DFT results

trigonal Ti₄Sn₂CN (space group P3̄m1) by SCAN (remark: doubtful: it includes the strain energy of another functional's geometry) -> enthalpy of formation -1.02 eV atom⁻¹
orthorhombic PtGe₃S₂Se₂ (space group Imm2) by PBE -> enthalpy of formation -0.13 eV atom⁻¹
monoclinic Pt₄Ni₄Ge₃Si₅ (space group Pm) by PET-OMat-S (machine-learned potential) -> enthalpy of formation -0.50 eV atom⁻¹
tetragonal RuNi₃Si₈ (space group P4/mmm) by PBE -> enthalpy of formation -0.36 eV atom⁻¹
orthorhombic TaNb₃C₄ (space group Cmmm) by PET-OMat-S (machine-learned potential) -> enthalpy of formation -0.55 eV atom⁻¹
tetragonal RuCoAl₂ (space group P4mm) by PBEsol -> enthalpy of formation -0.61 eV atom⁻¹
trigonal InAlSb₂ (space group P3m1) by PET-OMAD-S (machine-learned potential) -> enthalpy of formation -0.08 eV atom⁻¹
ScAlP2 (space group R3m) by PET-OMat-S (machine-learned potential) -> enthalpy of formation -0.74 eV atom⁻¹
Ca₃AsI₃ perovskite by LDA (remark: doubtful: it includes the strain energy of another functional's geometry) -> enthalpy of formation -1.72 eV atom⁻¹
rhombohedral SnHgSTe (space group R3m) by PBE (remark: doubtful: it includes the strain energy of another functional's geometry) -> enthalpy of formation -0.11 eV atom⁻¹
Ta2B (space group I4/mcm) by r2SCAN -> enthalpy of formation -0.57 eV atom⁻¹
trigonal CdHg₃Zn₂O₆ (space group P3m1) by SevenNet-l3i5 (machine-learned potential) -> enthalpy of formation -0.68 eV atom⁻¹
Ba4Y2ScGaSe10 (space group Cm) by PBEsol -> enthalpy of formation -1.79 eV atom⁻¹
HfO2 (space group P-3m1) by r²SCAN+rVV10 -> enthalpy of formation -3.67 eV atom⁻¹; vs lab value: HfO2 (monoclinic, P21/c): formation enthalpy -1144.7 kJ/mol (298 K)
hexagonal sodium sulfide (space group P6₃/mmc) by PET-OMat-S (machine-learned potential) -> enthalpy of formation -0.98 eV atom⁻¹; vs lab value: Na2S (Fm-3m): formation enthalpy -365 kJ/mol, or -1.26 eV/atom (298 K, thermochemical tables)
orthorhombic Sc₂In₂GaN₅ (space group Imm2) by PBEsol -> enthalpy of formation -0.74 eV atom⁻¹